First-principles data

Crystal & Symmetry & System & Theory & Remark & Result & observed \\
\hline
In2BiSbS2 & Cm & - & rVV10 & - & volume 30.5 Å³/atom & - \\
tetragonal RuAuZn$_2$ & P4/mmm & - & r2SCAN & - & calculated E$_{gap}$ 0.00 eV & - \\
trigonal ZrMoS$_2$Te$_2$ & P3m1 & - & SCAN+rVV10 & - & formation enthalpy -0.84 eV per atom & - \\
TiSi3C4 & Amm2 & +1.5% uniaxial strain along [010] & HSE06 & - & calculated E$_{gap}$ 2.37 eV & - \\
monoclinic Bi$_2$Se$_3$ & P2$_1$/m & - & PBEsol & without LO-TO splitting & maximum zone-center phonon frequency (no LO-TO splitting) 172 cm-1 & Bi2Se3 (rhombohedral alpha, R-3m): highest zone-centre phonon = 172 cm⁻¹ (single crystal, Raman spectroscopy) \\
trigonal In$_2$AlP$_2$As & P3m1 & (0001) biaxial strain, ε = -1.5% & r2SCAN & - & lattice parameter a 4.060 Å; cell length c 10.17 Å; theoretical density 4.500 g/cm3; mean distance to the closest neighbouring atom 2.457 Å; smallest first-neighbour distance of indium 2.519 Å; maximum first-shell In–neighbour separation r$_{max}$ 2.640 Å & - \\
La4CSeS2 & P2/m & on the lattice of Y4CSeS2 & r2SCAN & - & DOS within ~0.2 eV of E$_F$ 0.292 states/eV per atom & - \\
trigonal AgIr$_2$Sn$_2$ & P$\bar{3}$m1 & - & SOGGA11 & - & DOS within ~0.2 eV of E$_F$ 0.494 states/eV per atom; unscreened plasma energy averaged over polarisation directions 5.694 eV; in-plane Drude plasma frequency 6.298 eV; c-axis Drude plasma frequency 4.235 eV; direction-averaged resistivity scaling figure of merit (ρ$_{0λ}$) 11.02 10⁻¹⁶ Ω m²; bulk resistivity × MFP, basal plane 8.942 10⁻¹⁶ Ω m² & - \\
HfZrTa2N2 & Imma & - & r2SCAN & - & formation enthalpy -1.25 eV per atom & - \\
PbN₃Cl & P2₁/m & - & r2SCAN & without LO-TO splitting & maximum zone-center phonon frequency (no LO-TO splitting) 2099 cm-1 & - \\
ZrSiO4 & F-43m & - & r²SCAN0 & - & calculated smallest direct gap 7.447 eV & - \\
tetragonal Ta$_2$V$_2$Si$_4$Sb$_3$P & I4mm & - & r2SCAN & - & theoretical density 8.126 g/cm3; mean distance to the closest neighbouring atom 2.619 Å; lattice parameter a 5.010 Å; cell length c 15.83 Å; Sb–neighbour distance averaged over the 4 closest atoms 2.771 Å; P–neighbour distance averaged over the 4 closest atoms 2.683 Å & - \\
orthorhombic Sc$_2$TaRu$_3$Si$_3$ & Amm2 & - & PBEsol & - & lowest optical phonon frequency at Γ (imaginary shown as negative) 101.5 cm-1 & - \\
rhombohedral BeCd$_2$ZnTe$_4$ & R3m & (0001) biaxial strain, ε = +2% & MS0 & - & volume 30.8 Å³/atom & - \\
Hf2ZrSeTe5 & P3m1 & at 6 GPa & rVV10 & - & DOS within ~0.2 eV of E$_F$ 0.306 states/eV per atom & - \\
hexagonal PtB$_3$ & P$\bar{6}$m2 & - & r2SCAN & - & volume 8.9 Å³/atom & - \\
rhombohedral SrIrZnGa & R3m & - & PET-OMat-S (machine-learned potential) & - & Hill shear modulus 22.71 GPa; VRH-averaged elastic modulus E 60.48 GPa; elastic stiffness constant C$_{11}$ 122.3 GPa; elastic stiffness constant C$_{12}$ 71.62 GPa; elastic stiffness constant C$_{13}$ 24.79 GPa; elastic stiffness constant C$_{33}$ 82.03 GPa & - \\
orthorhombic MgGa$_2$O$_4$ & Cmcm & lattice fixed to that of MgAl$_2$O$_4$ & PBEsol & - & calculated smallest direct gap 3.894 eV & - \\
Sr3Ga2SnSi & Imm2 & - & r²SCAN+SOC & - & DOS within ~0.2 eV of E$_F$ 0.276 states/eV per atom & - \\
monoclinic YAgSn$_2$S$_4$ & P2/m & - & HSE06 & - & volume 23.1 Å³/atom & - \\
B5N4As & I-4 & - & GFN1-xTB (tight binding) & - & elastic stiffness constant C$_{13}$ 170.3 GPa; elastic stiffness constant C$_{33}$ 552.5 GPa; elastic stiffness constant C$_{44}$ 298.2 GPa; Poisson's ratio (Hill) 0.173; hardness (Vickers, empirical estimate) 37.41 GPa; longitudinal sound velocity v$_l$ (polycrystalline) 12.16 km s⁻¹ & - \\
K2SnH6 & Fm-3m & - & r2SCAN & - & calculated E$_{gap}$ 1.69 eV & - \\
tetragonal Mg$_5$GaSn & P4/mmm & - & PBEsol & - & room-temperature resistivity 17.1 μΩ·cm & - \\
tetragonal MoAu$_8$ & I4/mmm & - & r2SCAN & without LO-TO splitting & maximum zone-center phonon frequency (no LO-TO splitting) 160 cm-1 & - \\
Zr3GeO8 & C2/m & - & r2SCAN & - & directionally averaged hole effective mass (harmonic mean) 2.079 m_e & - \\
wurtzite ZnSe & P6$_3$mc & - & LDA & without LO-TO splitting & maximum zone-center phonon frequency (no LO-TO splitting) 222 cm-1 & ZnSe (zinc blende, F-43m): highest zone-centre phonon = 205 cm⁻¹ (powder, 300 K, Raman scattering) \\
tetragonal TaNb$_5$Fe$_2$ & I4/mmm & - & MS-PBEl & - & calculated E$_{gap}$ 0.00 eV & - \\
orthorhombic Ga$_2$Al$_2$P$_3$As & Fmm2 & - & r2SCAN & - & relative permittivity ε$_r$ (electronic contribution, averaged over directions) 8.653; isotropically averaged refractive index n(λ → ∞) 2.942 & - \\
monoclinic Pb$_5$S$_3$Se$_2$ & C2/m & - & PET-OMAD-S (machine-learned potential) & - & lowest optical phonon frequency at Γ (imaginary shown as negative) 36.31 cm-1 & - \\
RbAuC2 & P42/mmc & - & HSE06 & - & frequency of the highest optical mode at Γ in the computed cell 2079 cm-1 & - \\
monoclinic CsRb$_2$AuC$_4$N$_4$ & Cc & - & HSE06 & - & formation enthalpy -0.17 eV per atom & - \\
monoclinic Sc$_2$ZrPdPt$_2$ & C2/c & - & PBEsol & - & polycrystalline transverse sound velocity 2.092 km s⁻¹; θ$_D$ from the mean sound velocity 265.9 K & - \\